{"compound": "MoAlSi", "space_group": "P3212", "system": "Zn substituting for Al, 1 in 9", "method": "MS2", "remark": "doubtful: it includes the strain energy of another functional's geometry", "substitutional energy [eV]": 0.98}
{"compound": "ordered PdAs0.5P1.5", "space_group": "P1, No. 1", "method": "PET-OMat-S (machine-learned potential)", "G_Hill [GPa]": 46.53, "E_Hill [GPa]": 120.9, "maximum phonon frequency at Γ (simulation cell) [1/cm]": 419.2, "formation energy referenced to the C2/c phases of PdAs2 and PdP2 [meV atom⁻¹]": 18.75, "Voigt-Reuss-Hill Poisson ratio ν_VRH": 0.299, "polycrystalline longitudinal sound velocity [km/s]": 5.269}
{"compound": "(010) Ga2AlP2As surface", "space_group": "Cm, No. 8", "system": "film 5.9 angstroms in thickness", "method": "PBEsol", "γ_surf [J m⁻²]": 0.90}
{"compound": "Ga3PAsSb", "space_group": "Imm2, No. 44", "system": "neutral gallium vacancy defect (Vac(Ga)) (next to 2 As and 2 P), supercell of 30 atoms", "method": "PBE+D3(BJ)", "theoretical widest DOS gap near the Fermi level EF [eV]": 0.275, "theoretical HOMO-LUMO energy gap ΔEHL [eV]": 0.000}
{"compound": "(11-20) GaAlNAs surface", "space_group": "P3m1, No. 156", "system": "film 7.1 angstroms in thickness", "method": "PBEsol", "γ_surf [J m⁻²]": 0.17}
{"compound": "AgAuPb8", "space_group": "C222, No. 21", "method": "MS2", "remark": "doubtful: it includes the strain energy of another functional's geometry", "formation energy referenced to the Ccce phases of AuPb4 and AgPb4 [meV atom⁻¹]": 0.131}
{"compound": "Hf4ZrTi2IrSi8", "space_group": "Pm, No. 6", "system": "sodium-on-hafnium substitution (Na(Hf)) (site 3 of 4), 12.5% Na doping", "method": "vdW-DF-cx", "mean density of states in a window of roughly ±0.4 eV centred on EF [states/eV per atom]": 0.415}
{"compound": "3R-ZnIn2S4", "method": "MACE-MPA-0+D3(BJ) (machine-learned potential)", "cell volume per atom [Å^3/atom]": 22.7, "experiment": "volume 22.65 Å³/atom (diffraction)"}
{"compound": "Ti4InC2Sb", "space_group": "P-6m2, No. 187", "method": "PET-MAD-S 1.6 (machine-learned potential)", "bulk modulus [GPa]": 127}
{"compound": "Pt2GeSi", "space_group": "Pmc21", "system": "(010) surface, 12.0 Å film", "method": "PBEsol", "remark": "doubtful", "mean density of states in a window of roughly ±0.2 eV centred on EF [states/eV per atom]": 0.429}
{"compound": "Au2In4Ag3Sn", "space_group": "Amm2", "method": "PET-OMAD-S (machine-learned potential)", "cell volume per atom [Å^3/atom]": 20.4}
{"compound": "(010) Zn2SiO4 surface", "space_group": "Pbam, No. 55", "system": "film 14.0 angstroms in thickness", "method": "r²SCAN+D3(BJ)", "theoretical energy gap [eV]": 2.61, "experiment": "bulk Zn2SiO4 (willemite, R-3): band gap 5.4 eV"}